crystal, symmetry, case, method, result, observed
HfSnS₂Se₂, P2/m, -, rev-vdW-DF2, formation energy -0.94 eV/atom, -
tetragonal silver gallium sulfide(110) surface, -, film 8.2 angstroms in thickness, GGA-PBE, surface energy 0.33 J/m2, -
2H-silicon carbide(101̄0) surface, -, 10.7 Å film with H-terminated surfaces, RPBE, electron affinity 2.09 eV, -
HfZrTi₂O₈, Pmmm, -, SCAN, calculated band gap 2.27 eV, -
Mn₂NiAg, P4/mmm, -, GGA-PBE, net magnetic moment 2.11 μB/atom, -
Ca₂AgGe(010) surface, Amm2, film 7.7 angstroms in thickness, GGA-PBEsol, work function 3.02 eV, -
Pd3P2S8, P-3m1, -, PBE+D3(BJ), lattice constant a 6.794 Å; lattice constant c 7.262 Å; density 3.648 g/cm³; mean distance to the nearest neighbour 2.119 Å; mean spacing of the layers 7.262 Å, "a = 6.836, c = 7.239 Å (trigonal, single crystal)"
Al3Ag, Pm-3m, -, LAK, density of states within about 0.4 eV of the Fermi level 0.359 states/eV per atom, -
PrAu₂Al₂, P4/nmm, -, PET-OMat-S (machine-learned potential), volume 20.7 Å³/atom, -
ordered Ta₀.₆Nb₀.₄C, R3̄m, -, PET-OMAD-S (machine-learned potential), formation energy -0.67 eV/atom, -
ZrTi3O8, C222, -, GGA-PBE, volume 12.4 Å³/atom, -
ordered Mg₂Si₀.₅Ge₀.₅, P4/mmm, -, r²SCAN, calculated band gap 0.31 eV, -
ordered HgS₀.₇₅Te₀.₂₅, P4̄m2, -, GGA-PBEsol, calculated gap between filled and empty levels 0.000 eV, -
KPt₂S₃, R3̄m, "neutral Pt_S center, 24 atoms per supercell", r²SCAN, mean outward shift of the defect site's first shell of neighbours 0.028 Å; largest shift of a host atom 0.207 Å, -
rutile titanium dioxide(110) surface, -, film 6.5 angstroms in thickness, GGA-PBEsol, ionization energy 7.54 eV, ionisation energy = 8 eV ((110) face)
KO3Cl phase II, R3m, "neutral Cl vacancy, 45-atom cell", r²SCAN, mean outward shift of the defect site's first shell of neighbours -0.447 Å; largest shift of a host atom 1.244 Å, -